First-principles data

Task: estimate the r2SCAN meta-GGA result for Ti2AuGa (space group Pmmn, #59) (treated as non-magnetic).
Answer: computed energy band gap 0.0 eV

Task: estimate the r2SCAN+rVV10 result for Sn2Nb2O5 (space group P-1, #2).
Answer: computed energy band gap 0.0 eV

Q: What does r2SCAN meta-GGA give for PdIn2SiSe6 (space group P31, #144)?
A: The computed energy band gap is 1.2 eV.

Task: estimate the HSE06 hybrid DFT result for SrScAlTiO6 (space group P21, #4).
Answer: computed energy band gap 4.9 eV

Q: What does G0W0 with spin-orbit coupling give for Sb(BF4)F4 (space group Cmcm)?
A: The computed energy band gap is 10.0 eV.

Task: estimate the HSE06 hybrid DFT result for LiMgVO4 (space group Cmcm, #63).
Answer: computed energy band gap 5.0 eV
Measurements on it find a band gap of 3.43 eV (powder, UV-Vis diffuse reflectance).

Task: estimate the r2SCAN meta-GGA result for Li6LaAs3 (space group R-3m, #166).
Answer: computed energy band gap 0.8 eV

Q: What does r2SCAN meta-GGA give for Be8SiB4 (space group R3m, #160)?
A: The computed energy band gap is 0.0 eV.

Q: What does r2SCAN+rVV10 give for Cs2ErInBr6 (space group C2/c, #15) (remark: 4f levels left out)?
A: The computed energy band gap is 3.6 eV.

Q: What does r2SCAN meta-GGA give for VMn7C (space group P4/mmm, #123)?
A: The computed energy band gap is 0.0 eV.

Task: estimate the revTPSS result for YScSi (space group I4/mmm, #139).
Answer: computed energy band gap 0.0 eV

Q: What does HSE06 hybrid DFT give for K2SiC23N(PF6)F6 (space group Pm, #6)?
A: The computed energy band gap is 0.3 eV.

Task: estimate the G0W0 with spin-orbit coupling result for BaHgSnTe4 (space group P4/nbm, #125).
Answer: computed energy band gap 1.2 eV

Q: What does HSEsol give for Li4HgS3 (space group Cc, #9)?
A: The computed energy band gap is 3.0 eV.

Q: What does r2SCAN meta-GGA give for ordered Sr0.5Ca0.5AuAs (space group Imm2, #44)?
A: The computed energy band gap is 0.0 eV.

Q: What does r2SCAN+U give for Ti2WO6 (space group P2/m, #10)?
A: The computed energy band gap is 0.8 eV.